[LAK] elemental silicon (Si) [P4₂/ncm]: magnetic moment per atom = 0.0 μ_B/atom
[r2SCAN meta-GGA] KUO₃ [Pm3̄m]: ρ = 6.77 g/cc, E_compound − E_competing phases = -71 meV per atom, crystal binding energy relative to isolated atoms = 6.17 eV/atom
[r2SCAN+D4] HgSiH4 [P21/m]: heat of formation = 0.1 eV/atom
[r2SCAN+U] CoSbF₆ [R3̄]: calculated energy gap = 1.4 eV
[r2SCAN meta-GGA] Ni₂PtZnAl₂ [P3̄m1]: heat of formation = -0.6 eV/atom
[r2SCAN+U] vanadium(IV) oxide (VO₂) [Cm]: maximum local magnetic moment = 0.94 μB, Js = 0.40 T, lowest energy among non-FM spin configurations, referenced to FM = 17 meV per magnetic atom
[PBEsol+DMFT at 600 K with a fixed double counting, paramagnetic] Co₇NiCu₂ [R3̄m], double counting: fixed, kelvin: 600: DMFT gap in the paramagnetic phase = 0.0 eV, DMFT mass renormalization = 2.1, Sommerfeld constant per formula unit calculated within DMFT = 104.1 mJ/(mol K²), maximum persistent local magnetic moment along one axis in the paramagnetic state (DMFT) = 0.8 μB, largest DMFT instantaneous local moment m_inst along the spin quantisation axis = 1.62 μB
[r2SCAN meta-GGA] Ag₂P₂O₇ [C2/m]: maximum local magnetic moment = 0.43 μB, Js = 0.00 T, lowest energy among non-FM spin configurations, referenced to FM = -53.8 meV per magnetic atom
[r2SCAN meta-GGA] LaBe2H7 [Cm]: calculated energy gap = 2.8 eV
[r2SCANh] CsAuO2 [C2/c]: atomic volume = 25 Å³ per atom
[DFT (PBE)] MgOsSi [P4/nmm]: ρ = 7.88 g/cc, E_compound − E_competing phases = -16 meV per atom, crystal binding energy relative to isolated atoms = 5.10 eV/atom, N(EF) = 0.33 per eV per atom
[HSE06 hybrid DFT] Sr₂Sb₂O₂S₃ [P2/c]: calculated direct band gap = 2.18 eV [experiment: Sr2Sb2O2S3 (P21/c): band gap = 2.44 eV (powder, diffuse reflectance)]